Simulation summary

ordered Sc0.5In0.25Al0.25N in No. 8 by PET-OMat-S (machine-learned potential) (remark: without LO-TO splitting) -> highest phonon wavenumber at q = 0 (without LO–TO splitting) 626 1/cm
half-Heusler YPtBi by PET-OMat-S (machine-learned potential) -> speed of sound (longitudinal, polycrystalline) 3.570 km s⁻¹, transverse elastic wave velocity in the polycrystal 1.995 km s⁻¹, θ_D from the mean sound velocity 224.4 K; vs expt.: Debye temperature 222 K (single crystal, calorimetric, relaxation calorimetry)
NbTiN2 in No. 187 by PBEsol -> volume per atom 10.1 Å³/atom
ScGa3O6 in No. 146 by PBE -> lowest zone-center optical phonon frequency (negative if imaginary) 151.6 1/cm
GeWO5 in No. 107 by r²SCAN -> formation energy per atom -1.85 eV/atom
wurtzite BP in P63mc by WC -> total energy per atom referenced to the zinc-blende (B3) structure 10.35 meV atom⁻¹
BaSrTiSnO6 in No. 47 by HSE06 -> calculated minimum vertical band gap 4.490 eV
GaAl2As3 in P3m1 by SevenNet-0 (machine-learned potential) -> shear modulus (VRH average) 31.60 GPa, Young's modulus E in the Hill approximation 81.57 GPa, polycrystalline Poisson's ratio ν (Hill average) 0.290, hardness (Vickers, empirical estimate) 4.772 GPa, speed of sound (longitudinal, polycrystalline) 5.117 km s⁻¹, transverse elastic wave velocity in the polycrystal 2.780 km s⁻¹
ordered Zr0.5Ti0.5TaSi2 in No. 25, ε_[010] = +1.5%, uniaxial by r²SCAN -> near-Fermi-level density of states (DOS, window half-width ≈ 0.2 eV) 0.498 states/eV per atom
rhombohedral Sb in R-3m by PET-MAD-S 1.6 (machine-learned potential) -> volume per atom 31.7 Å³/atom; vs expt.: volume 29.99 Å³/atom (78 K, diffraction)
CdMnTe2 in No. 47 by PBEsol (remark: doubtful) -> near-Fermi-level density of states (DOS, window half-width ≈ 0.4 eV) 0.235 states/eV per atom
RbScNiN2 in P-4m2 by MACE-MPA-0 (machine-learned potential) -> volume per atom 18.9 Å³/atom
ScInSi2O7 in No. 5, under biaxial strain of +1% in the (010) plane by SevenNet-l3i5 (machine-learned potential) -> total energy per atom referenced to zero strain 1.812 meV atom⁻¹, average in-plane stress (tensile positive) 2.374 GPa
ordered PbSn2S0.5Se2.5 in No. 8, ε_[001] = -1.5%, uniaxial by r²SCAN (remark: doubtful: the cell's symmetry or starting geometry may have kept it from a lower structure) -> total energy per atom referenced to zero strain 0.763 meV atom⁻¹, stress along the uniaxial loading direction (positive for tension) -0.416 GPa
Al3CoN in No. 160 by PBE -> calculated E_g 0.00 eV
TiWO5 in No. 31, under biaxial strain of +0.5% in the (001) plane by r²SCAN -> calculated minimum vertical band gap 2.288 eV
HfO2 in P42/nmc, +1.5% biaxial strain in the (001) plane by HSE06@PBE -> calculated minimum vertical band gap 6.374 eV; vs expt.: unstrained HfO2 (phase not stated): smallest direct gap 5.9 eV
GeO2 in I-4m2 by MACE-MPA-0 (machine-learned potential) -> volume per atom 17.9 Å³/atom; vs expt.: GeO2 (P42/mnm): volume 9.26 Å³/atom (diffraction)
InGaSbCl in No. 156 by PET-OMAD-S (machine-learned potential) (remark: doubtful: it includes the strain energy of another functional's geometry) -> formation energy per atom -0.18 eV/atom
Li3AgO3 in P42/mnm by SevenNet-0 (machine-learned potential) -> volume per atom 11.1 Å³/atom
NbMoS4 in No. 187, ε_[11-20] = -0.75%, uniaxial by rev-vdW-DF2 -> volume per atom 18.7 Å³/atom
K3VF7 in P4/mbm by r²SCAN -> largest local magnetic moment (spin contribution) 0.960 μB
Sr2SnNbO6 in No. 123 by SevenNet-l3i5 (machine-learned potential) -> formation energy per atom -2.44 eV/atom
MoRe in Pm-3m, at 16 GPa by PET-OMat-S (machine-learned potential) -> volume per atom 14.7 Å³/atom